First-principles data

PBE0@PBE predicts that trigonal YLuAl₂O₆ in P3̄m1, No. 164 (under biaxial strain of +1% in the (101̄0) plane) has a computed VBM–CBM gap of 6.11 eV.
DFT (PBE) gives trigonal Ba₂SrZr₂SnO₉ in P3m1, No. 156 (under 12 GPa pressure) a computed VBM–CBM gap of 4.08 eV.
HSEsol predicts that a two-dimensional structure of InSbSeTe₂ (-1% in-plane biaxial strain) has a computed VBM–CBM gap of 1.02 eV.
DFT (PBEsol) predicts that Ta3N5 in Imm2 (-1.5% biaxial strain in the (001) plane) has a computed VBM–CBM gap of 1.19 eV.
rSCAN gives tetragonal W₂MoO₉ in P4/mmm, No. 123 (under 7.5 GPa pressure) a computed VBM–CBM gap of 0.18 eV.
HSE06 hybrid DFT predicts that orthorhombic ordered AlP₀.₂₅As₀.₇₅ in Amm2, No. 38 has a computed VBM–CBM gap of 2.06 eV.
In the lab, Ga2AlN3 (alloy, P63mc) shows a band gap of 4.09 eV (film, photoluminescence peak). HSE06@PBE gives orthorhombic Ga₂AlN₃ in Imm2, No. 44 a computed VBM–CBM gap of 3.54 eV.
r2SCAN meta-GGA predicts that HfZrGe2O8 in P2 has a computed VBM–CBM gap of 3.79 eV.